crystal; symmetry; theory; volume [Å³ per atom]; observed
tetragonal CaLa; P4/nmm; DFT (r2SCAN); 40; -
monoclinic Ba4SbBr5; C2/m; r2SCAN+D3(BJ); 40; -
TaCo2Al5; I4/mmm; DFT (PBEsol); 13; -
rhombohedral MgAl2HfO6; R3; DFT (r2SCAN); 10; -
ZrMn6AlIn4Sn; P-6m2; PET-OMat-S (machine-learned potential); 17; -
orthorhombic TiNiCuAl; Imm2; BEEF-vdW; 13; -
CaIr2SiGe; P4/nmm; r2SCAN+D3(BJ)-ATM; 17; -
orthorhombic WCoPt2; Cmcm; DFT (r2SCAN); 14; -
rhombohedral Sc2PAs; R-3m; MACE-MPA-0 (machine-learned potential); 20; -
triclinic NaSO4; P-1; PET-OMAD-S (machine-learned potential); 13; volume = 12.66 Å³/atom (150 K, diffraction)
Mg6Rh2Pd; P-3m1; DFT (r2SCAN); 17; -
rhombohedral Mg4Ag3Sn; R-3m; DFT (PBEsol); 19; -
monoclinic CuAgZnSiS4; Pc; hybrid DFT (HSE06); 20; -
YCoSb2; P4/nmm; DFT (PBEsol); 21; -
orthorhombic CuGe3As4; Pmn2_1; DFT (r2SCAN); 23; -
rhombohedral La2CuAl6Si4; R-3m; DFT (PBEsol); 20; -